DFT results

In4N3Sb (space group Pmm2) by HSE06 hybrid DFT → computed band gap 0.0 eV
Rb2KNaAu4Se2S2 (space group Imm2) by PBE0 → computed band gap 3.3 eV
epsilon1-Cu3Ge, [001] axis strained uniaxially by -1% by DFT (PBEsol) → computed band gap 0.0 eV
Cs2KRhCl6 (space group Fm-3m, No. 225) by r2SCAN meta-GGA → computed band gap 2.1 eV
Pt2SnPb (space group P-6m2, No. 187) by HSE06 hybrid DFT → computed band gap 0.0 eV
CaHgF4 (space group P4/mmm, No. 123) by HSE12s → computed band gap 4.9 eV
L12 Ni3Sn (space group Pm-3m, No. 221), [001] axis strained uniaxially by +1.6% by HISS → computed band gap 0.0 eV [experiment: unstrained Ni3Sn (P63/mmc): band gap = 0 eV (metallic, no gap)]
Si4C3Ge (space group I-42m, No. 121), +1.6% strain along [001], no Poisson relaxation by DFT-LDA → computed band gap 0.0 eV
Ba2NiPdO6 (space group P-3m1) by r2SCAN+rVV10 → computed band gap 1.5 eV
YCuSe2 (space group P3m1, No. 156) by HSE06 hybrid DFT → computed band gap 2.1 eV
ordered InP0.4Sb0.6 (space group I-4m2, No. 119) by HISS → computed band gap 0.7 eV
LaCu2Ag3 (space group P6/mmm) by HSE03+SOC → computed band gap 0.0 eV
Sc2TiGeO7 (space group Cm, No. 8) by r2SCAN meta-GGA → computed band gap 4.7 eV
Nb3Pd2 (space group I4/mmm), -3% biaxial strain in the (001) plane by HSE06 hybrid DFT → computed band gap 0.0 eV
CdGe2I6 (space group C2/m) by DD-RSH-CAM+SOC → computed band gap 3.0 eV
InAl2NSb2 (space group Imm2) by HSE06 hybrid DFT → computed band gap 0.0 eV
La2HfO5 (space group C2/c, No. 15) by HSE06 hybrid DFT → computed band gap 4.9 eV
AgHg2BSe2S2 (space group Pmn2_1, No. 31) by PBEsol+D3(BJ) → computed band gap 0.3 eV
TaZrCGe (space group P-6m2, No. 187) by HSE12s → computed band gap 0.0 eV
Mn3Si4 (space group I4/mmm) by HSE06 hybrid DFT → computed band gap 0.0 eV
CaLa2VO6 (space group R-3, No. 148) by LC-ωPBE → computed band gap 8.7 eV
Mg3PtAl3Si2 (space group P-62m, No. 189) by HSE06 hybrid DFT → computed band gap 0.0 eV
InAlPAs (space group Pmm2), -1.5% uniaxial strain along [001] by DFT-LDA → computed band gap 0.9 eV
CuAgB2S4 (space group I-4, No. 82), (100)-plane biaxial strain: +2.4%, cell clamped out of plane by r2SCANh → computed band gap 2.9 eV
Rb2ZrCl6 (space group R-3, No. 148) by rVV10 → computed band gap 3.4 eV
GaAl2N3 (space group I-4m2, No. 119), -4.5% strain along [001], no Poisson relaxation by DFT-LDA → computed band gap 3.3 eV [experiment: GaAl2N3 (alloy, P63mc): band gap = 4.87 eV (film, optical transmittance and reflectance)]
MgHg5Se4Te2 (space group P31m, No. 157) by HSE06 hybrid DFT → computed band gap 0.3 eV
AsN (space group Cm, No. 8) by r2SCAN+D3(BJ) → computed band gap 1.9 eV
TaTi3C4 (space group Pm-3m, No. 221) by HSE03 → computed band gap 0.0 eV
Hg2ZnSeTe2 (space group Imm2, No. 44), [100] axis strained uniaxially by -1.2% by r2SCAN+D3(BJ)+SOC (remark: doubtful: so small a gap may close between the k-points) → computed band gap 0.1 eV
PdSbAs (space group Pmn2_1, No. 31) by optB88-vdW → computed band gap 0.0 eV
LaAgCdSb2 (space group P3m1, No. 156), pressurized to 4 GPa by DD-RSH-CAM → computed band gap 0.3 eV